Calculated properties

NiRh4Ge2 (nickel rhodium germanide) (space group R-3m) / r2SCAN meta-GGA / shear modulus 86 GPa / modulus of elasticity 227 GPa
Ca3Al2O6 (calcium aluminum oxide) (space group R-3m) / an estimate of Ce³⁺'s light (PBEsol ΔSCF and a learned potential's force constants) / Ce(III) luminescence Stokes shift (est.) 0.41 eV / est. emission FWHM per band (Ce³⁺ doublet, 300 K) 265 meV
Fe8Al3 intermetallic (space group R-3m) / r2SCAN+rVV10 / average volume per atom 12 Å^3/atom
Be2PH (space group Pm) / HSE06 hybrid DFT / total magnetic moment per atom 0.0 μ_B/atom
C3GaNSi3 (space group Pm) / r2SCAN meta-GGA / electronic dielectric permittivity εel (r2SCAN meta-GGA) 6.26
orthorhombic LaO3Y (space group Pnma) / r2SCAN+rVV10 / shear modulus 66 GPa / modulus of elasticity 173 GPa
Ba3Al3N5 (barium aluminum nitride) (space group P-1) / a calculation of effective masses (r2SCAN on HSE06's structure, without spin-orbit coupling) / electron density-of-states effective mass 1.74 m₀ / density of states effective mass of holes mdh 3.29 m₀ / average hole effective mass 1.78 m₀ / smallest vertical gap to the next band up among states near the conduction band edge 0.37 eV / effective electron mass mn* in the direction of lowest mass 0.71 m₀ / heaviest principal electron mass 3.83 m₀
sillenite-type Bi12GeO20 / HSE06 with spin-orbit coupling / theoretical energy gap 3.3 eV; vs measured: band gap 3.25 eV (photoconductivity)
YTe (yttrium telluride) (space group P6_3/mmc) / r2SCAN+rVV10 / average volume per atom 29 Å^3/atom; vs measured: YTe (Fm-3m): volume 28.57 Å³/atom (diffraction)
Hf2GaSb3 (space group P-4m2) / r2SCAN+rVV10 / B0 105 GPa
Li2ZnF4 (lithium zinc fluoride) (space group C2/m) / r2SCAN meta-GGA / density ρ 3.25 g cm⁻³ / energy above the lowest-energy combination of other phases 26 meV atom⁻¹ / crystal binding energy relative to isolated atoms 4.06 eV atom⁻¹
ordered TlTe0.5S1.5 (010) (space group Pnma) / HSE06, as a correction to r2SCAN+rVV10 / IP (HSE06, most stable facet) 4.87 eV / electron affinity (EA) from the HSE06 hybrid functional 3.16 eV
BaZn2Sn2 intermetallic (space group I4/mmm) / r2SCAN meta-GGA / density ρ 6.45 g cm⁻³ / energy above the lowest-energy combination of other phases 19 meV atom⁻¹ / crystal binding energy relative to isolated atoms 2.73 eV atom⁻¹ / Fermi-level density of states 0.23 per eV per atom; vs measured: BaZn2Sn2 (CaBe2Ge2 type, P4/nmm): density 6.63 g/cm³ (measured density)
CdP4Si2Zn (space group I-4), chlorine in an interstitial position (Cl(i)) / the study of a defect (r2SCAN, against HSE06's band edges) / defect formation energy E_f (EF at midgap, most favorable chemical potentials) 3.43 eV / formation energy of the interstitial with the Fermi level at midgap, referenced to the pure element 1.71 eV
GdTaGe (gadolinium tantalum germanide) (space group P4/nmm) / r2SCAN meta-GGA / average vacancy-set energy 2.94 eV
ZnAlON (space group Pmc21), (010) surface / r2SCAN meta-GGA / IP 5.7 eV
Cu2MgSiSe4 (space group Pmn21) / r2SCAN+rVV10 / density ρ 4.74 g cm⁻³ / energy above the lowest-energy combination of other phases 22 meV atom⁻¹ / crystal binding energy relative to isolated atoms 3.84 eV atom⁻¹; vs measured: density 4.676 g/cm³ (orthorhombic, single crystal, calculated from X-ray cell)
Mg2ZrIr3 intermetallic (space group Cmmm) / r2SCAN meta-GGA / B0 176 GPa
ScCl (space group R-3m) / rev-vdW-DF2 / average volume per atom 23 Å^3/atom
cubic Laves phase Ir2Lu / r2SCAN meta-GGA / shear modulus 101 GPa / modulus of elasticity 264 GPa
NdTiGe (neodymium titanium germanide) (space group P4/nmm), (001) face / r2SCAN meta-GGA (remark: on (001), next to Nd) / EFS(H2 dissociation, adjacent fragments, r²SCAN) -0.52 eV
VCr (space group Pm-3m) / r2SCAN meta-GGA / average volume per atom 13 Å^3/atom
Ca2V3O8 (calcium vanadium oxide) (space group C2/m), ion: Cu, by: interstitial, directions: 1 / a learned potential (on structures that it relaxed and DFT didn't) / MLIP migration barrier of interstitial Cu along the lowest-energy path 0.46 eV
BiTa3O9 (space group P21/m) / r2SCAN meta-GGA / density ρ 8.87 g cm⁻³ / energy above the lowest-energy combination of other phases 11 meV atom⁻¹ / crystal binding energy relative to isolated atoms 6.76 eV atom⁻¹